DFT (PBEsol) run on HfVN2 (P-6, hexagonal), using the NbVN2 cell parameters finished: N(E) within ~0.4 eV of EF = 0.583 states/eV per atom
DFT (r2SCAN) run on MnRu2Sb (R-3m) finished: N(E) within ~0.4 eV of EF = 0.407 states/eV per atom, highest zone-center phonon frequency of the computed cell = 232.5 1/cm, highest spin moment of any atom = 3.932 Bohr magnetons [experiment: MnRu2Sb (Fm-3m): ordered moment 4.4 μB (for Mn, neutron diffraction)]
hybrid DFT (HSE06) run on TiNbMoGa (Cmm2, orthorhombic) finished: N(E) within ~0.4 eV of EF = 0.334 states/eV per atom
DFT (PBEsol) run on TaAu (P4/nmm), 2 + 2 superlattice finished: N(E) within ~0.4 eV of EF = 0.824 states/eV per atom, direction-averaged ωp = 4.292 eV, in-plane Drude plasma frequency = 4.853 eV, Drude ħω_p (c-axis component) = 2.856 eV, mean ρ0 × λ over crystal directions = 10.12 10⁻¹⁶ Ω m², product of resistivity and electron mean free path in the ab plane = 8.256 10⁻¹⁶ Ω m²
DFT (PBEsol) run on Ba3Sc2O7 (I4/mmm, tetragonal) finished: N(E) within ~0.4 eV of EF = 0.931 states/eV per atom, G_Hill = 51.46 GPa, Young's modulus E in the Hill approximation = 133.3 GPa, C11 = 204.6 GPa, C12 = 59.51 GPa, C13 = 65.24 GPa
DFT (PBEsol) run on Fe3N2 (I4/mmm, tetragonal), uniaxial [100] strain of +0.75% (remark: not the ground state) finished: N(E) within ~0.4 eV of EF = 1.115 states/eV per atom, highest zone-center phonon frequency of the computed cell = 664.3 1/cm, highest spin moment of any atom = 2.084 Bohr magnetons, energy relative to the unstrained structure = 0.298 meV/atom, σ (uniaxial, tension positive) = 1.564 GPa
DFT-LDA run on L10 MnPd finished: N(E) within ~0.4 eV of EF = 0.518 states/eV per atom, highest spin moment of any atom = 3.601 Bohr magnetons [experiment: MnPd (CuAuI type, P4/mmm): ordered moment 4.4 μB (for Mn, 298 K, neutron diffraction)]
DFT (PBEsol) run on Ni3ZnC (Pm-3m) finished: N(E) within ~0.4 eV of EF = 0.700 states/eV per atom, highest zone-center phonon frequency of the computed cell = 751.8 1/cm
DFT (PBEsol) run on CrWPt2 (C2/m, monoclinic) finished: N(E) within ~0.4 eV of EF = 0.918 states/eV per atom, near-EF spin polarization = 27.65 %, highest zone-center phonon frequency of the computed cell = 240.9 1/cm, highest spin moment of any atom = 1.612 Bohr magnetons
DFT-LDA run on SrPdGe3 (Fmm2, orthorhombic) finished: N(E) within ~0.4 eV of EF = 0.325 states/eV per atom
DFT (PBEsol) run on A15 Nb3Pt (Pm-3n, cubic) finished: N(E) within ~0.4 eV of EF = 1.085 states/eV per atom, G_Hill = 89.37 GPa, Young's modulus E in the Hill approximation = 236.7 GPa, C11 = 410.8 GPa, C12 = 131.8 GPa, C44 = 65.82 GPa
DFT-LDA run on Ga2Al3O8 (C2/m, monoclinic), biaxial ε∥ = -2%, (010) plane finished: N(E) within ~0.4 eV of EF = 0.357 states/eV per atom
DFT (PBEsol) run on Y3ScAl4Ge4 (Cm) finished: N(E) within ~0.4 eV of EF = 0.317 states/eV per atom, G_Hill = 56.66 GPa, Young's modulus E in the Hill approximation = 140.3 GPa, highest zone-center phonon frequency of the computed cell = 325.0 1/cm, alloy formation enthalpy from the Cmcm parent compounds ScAlGe and YAlGe = 9.730 meV/atom, Poisson's ratio from the Hill-averaged bulk and shear moduli = 0.238
vdW-DF2 run on Y6BiO12 (R-3, rhombohedral), biaxial ε∥ = -3%, (11-20) plane finished: N(E) within ~0.4 eV of EF = 0.536 states/eV per atom
r2SCAN+rVV10 run on Nb6Pt3Cu2Ni (C2/m, monoclinic) finished: N(E) within ~0.4 eV of EF = 0.646 states/eV per atom, alloy formation enthalpy from the P4/mmm parent compounds Nb2PtNi and Nb2PtCu = -2.022 meV/atom
DFT-LDA run on ordered Co2Ga0.5Al0.5Sn (Pmmm, orthorhombic) finished: N(E) within ~0.4 eV of EF = 0.575 states/eV per atom, near-EF spin polarization = -6.44 %, highest spin moment of any atom = 0.668 Bohr magnetons
SCAN+rVV10 run on TiNbCuAl3 (R3m, rhombohedral) finished: N(E) within ~0.4 eV of EF = 0.600 states/eV per atom
HISS run on ordered Cr4Al0.5In0.5 (P-1, triclinic) (remark: not the ground state; doubtful) finished: N(E) within ~0.4 eV of EF = 0.372 states/eV per atom
DFT (r2SCAN) run on Al3Bi2SbO6 (C2/m, monoclinic) finished: N(E) within ~0.4 eV of EF = 0.133 states/eV per atom, highest zone-center phonon frequency of the computed cell = 617.9 1/cm, alloy formation enthalpy from the C2/m parent compounds AlBiO2 and AlSbO2 = -0.670 meV/atom
vdW-DF3-opt2 run on ordered TiS0.4Se1.2Te0.4 (P3m1, trigonal), biaxial ε∥ = -1%, (0001) plane finished: N(E) within ~0.4 eV of EF = 0.440 states/eV per atom, energy relative to the unstrained structure = 1.844 meV/atom, average in-plane stress (tensile positive) = -1.333 GPa
DFT-LDA run on Ti4Ta4Se3S (I4mm) finished: N(E) within ~0.4 eV of EF = 0.607 states/eV per atom
DFT-LDA run on VAg4 (C2/m, monoclinic) finished: N(E) within ~0.4 eV of EF = 0.785 states/eV per atom, highest spin moment of any atom = 2.102 Bohr magnetons
optPBE-vdW run on Hf2Zr2Se3S2Te3 (Pm) finished: N(E) within ~0.4 eV of EF = 0.201 states/eV per atom
DFT (PBEsol) run on Cu2ZnSnS2TeSe (Cm, monoclinic) finished: N(E) within ~0.4 eV of EF = 0.149 states/eV per atom, G_Hill = 26.23 GPa, Young's modulus E in the Hill approximation = 69.73 GPa, highest zone-center phonon frequency of the computed cell = 296.1 1/cm, alloy formation enthalpy from the Fmm2 parent compounds Cu2ZnSnS2Se2 and Cu2ZnSnS2Te2 = 1.944 meV/atom, Poisson's ratio from the Hill-averaged bulk and shear moduli = 0.329